Calculated properties

compound, symmetry, theory, E_g (r2SCAN+SOC) [eV], measured
AlIrBr6, C2, r2SCAN with spin–orbit coupling, 2.14, -
C₂₀H₁₄Cl₆Hg₃N₄, #2, r2SCAN with spin–orbit coupling, 1.90, -
KBi(IO₃)₃(OH), #2, r2SCAN with spin–orbit coupling, 3.26, -
RaTa₆O₁₆, #38, r2SCAN with spin–orbit coupling, 2.67, -
CuGeF₅, #71, r2SCAN with spin–orbit coupling, 0.06, -
C₄H₈N₂O₃, #4, r2SCAN with spin–orbit coupling, 4.73, "optical gap 4.95 eV (powder, 300 K, optical absorption onset)"
Cs₃As, #185, r2SCAN with spin–orbit coupling, 0.43, -
LiAsBr₄, #15, r2SCAN with spin–orbit coupling, 2.74, -
C₁₈H₂₆, #2, r2SCAN with spin–orbit coupling, 2.91, -
La2CrN4, Pnma, r2SCAN with spin–orbit coupling, 1.73, -
CaMg14ZnO16, P4/mmm, r2SCAN with spin–orbit coupling, 4.53, -
Ba₂SrAl₂Sb₄, #12, r2SCAN with spin–orbit coupling, 0.07, -
YBiO₃, #15, r2SCAN with spin–orbit coupling, 3.31, "YBiO3 (defective fluorite-type cubic, Fm-3m): smallest direct gap 3.6 eV (film, spectroscopic ellipsometry and optical transmission)"
C21H15FO2, P21, r2SCAN with spin–orbit coupling, 3.07, -
AlSeCl, C2/m, r2SCAN with spin–orbit coupling, 3.78, -
Sc₂S₃, #12, r2SCAN with spin–orbit coupling, 1.29, Sc2S3 (Fddd): band gap 2.8 eV